First-principles data

According to r²SCAN, hexagonal Mn3Ge (ε_biax = -2.4% in the (11-20) plane) has a perpendicular strain ε⊥ along the (11-20) normal of 0.995 %. According to rev-vdW-DF2, Nb3Pd in Pm-3n has an E_f of -0.16 eV per atom. According to HSE, Al4Sb3Se in Pmm2 has an E_f of -0.15 eV per atom. At the AM05 level, Ca2Zn3S4Se in I-4m2 shows an E_f of -1.09 eV per atom. At the rVV10 level, Ga4TeSeS2 in R3m shows an elastic stiffness constant C33 of 37.89 GPa, an elastic stiffness constant C44 of 8.32 GPa and a Hill-averaged Poisson ratio of 0.273. According to optB88-vdW, K2PBr5 in C2 has a calculated band-gap energy of 2.08 eV. According to r²SCAN, normal spinel magnesium aluminum oxide (+1.2% [111] uniaxial strain) (remark: without LO-TO splitting) has a highest optical phonon frequency at Γ of 763 cm-1. Experimentally, unstrained MgAl2O4 (cubic spinel, Fd-3m) has a highest zone-centre phonon of 768 cm⁻¹ (single crystal, confocal Raman). At the r2SCAN+SOC level, Y2ScInN4 in Pmmm shows an electron band mass of 0.26 mₑ. At the PET-MAD-S 1.6 (machine-learned potential) level, AlNb4 in I4/m shows a cell volume per atom of 17.8 Å^3/atom. According to PET-OMat-S (machine-learned potential), ZrVGa in I4/mmm has a G_VRH of 50.53 GPa, a Young's modulus (Voigt–Reuss–Hill average) of 133.5 GPa, an elastic stiffness constant C11 of 150.3 GPa, an elastic stiffness constant C12 of 130.4 GPa, an elastic stiffness constant C13 of 78.68 GPa and an elastic stiffness constant C33 of 243.6 GPa. According to r²SCAN, Ca3WO6 in P21/c (-1.2% biaxial strain in the (100) plane) has a strain-induced change in total energy of 2.885 meV/atom and an average in-plane stress (tensile positive) of -3.039 GPa. At the GGA-PBEsol level, Cu2HgSnS4 in I-42m (ε_biax = -1.5% in the (001) plane) shows a strain-induced change in total energy of 2.145 meV/atom and an average in-plane stress (tensile positive) of -1.106 GPa. At the MS2 level, WTiRu2C4 in Pmm2 (remark: doubtful: it includes the strain energy of another functional's geometry) shows an E_f of 0.15 eV per atom. At the r²SCAN level, SrLaNi2Sb2 in P-3m1 (remark: without LO-TO splitting) shows a highest optical phonon frequency at Γ of 217 cm-1. According to HISS+SOC, Cu2ZnGeS3Te in Cm has a calculated band-gap energy of 1.74 eV. At the GGA-PBEsol level, stannite-type copper manganese tin selenide (ε_biax = +1% in the (001) plane) shows a magnetic moment of 0.59 Bohr magnetons per atom.